{"formula": "stannite Cu2CdSnSe4", "sg": "I-42m", "case": "at 1 GPa", "xc": "PET-OMat-S (machine-learned potential)", "volume [Å³ per atom]": 25, "measured": "Cu2CdSnSe4 (I-42m) at ambient pressure: volume 24.26 Å³/atom (diffraction)"}
{"formula": "Pd4GeTi", "sg": "P-6m2, #187", "case": "at 9 GPa", "xc": "DFT (PBEsol)", "volume [Å³ per atom]": 14}
{"formula": "Eu2NiGa12", "sg": "P4/nbm, #125", "xc": "PBE+U", "net magnetic moment [μB per atom]": 0.9}
{"formula": "ordered In0.5Ga0.5N", "sg": "P3m1, #156", "case": "-4.5% uniaxial strain along [1-100], other dimensions held", "xc": "DFT (PBE)", "lowest optical phonon at the zone centre (negative if imaginary) [cm⁻¹]": 98.67}
{"formula": "HfVS4", "case": "nanosheet", "xc": "HSEsol", "net magnetic moment [μB per atom]": 0.2}
{"formula": "CdI2 (cadmium diiodide)", "case": "nanosheet", "xc": "DFT (r2SCAN)", "electron affinity [eV]": 3.7}
{"formula": "BaPd2SbBi", "sg": "Pmm2, #25", "case": "-1.2% biaxial strain in the (001) plane", "xc": "DFT (PBE)", "volume [Å³ per atom]": 26}
{"formula": "hcp Hf", "sg": "P63/mmc", "xc": "PET-OMat-S (machine-learned potential)", "elastic constant C44 [GPa]": 52.52, "Poisson's ratio (Hill average)": 0.267, "longitudinal speed of sound in a polycrystal [km/s]": 3.727, "transverse speed of sound in a polycrystal [km/s]": 2.102, "elastic Debye temperature [K]": 246.9, "measured": "C44 55.7 GPa, Poisson's ratio 0.26 (hcp, 298 K), longitudinal speed of sound 3671 m/s, transverse speed of sound 2000 m/s (hcp), Debye temperature 252 K (hex)"}
{"formula": "ordered Mg0.75Zn0.25O", "sg": "Pm-3m, #221", "xc": "HSE06@PBE", "computed band gap [eV]": 4.0}
{"formula": "InGaAl4N6", "sg": "P3m1, #156", "case": "+1.5% biaxial strain in the (0001) plane, other dimensions held", "xc": "DFT (PBEsol)", "computed smallest direct gap [eV]": 1.436}
{"formula": "Y2Ge2O7", "sg": "C2/m", "xc": "DFT (PBEsol)", "computed band gap [eV]": 4.0}
{"formula": "MgScSe2I", "sg": "I-4m2, #119", "xc": "GW (G₀W₀@PBE)", "computed band gap [eV]": 3.2}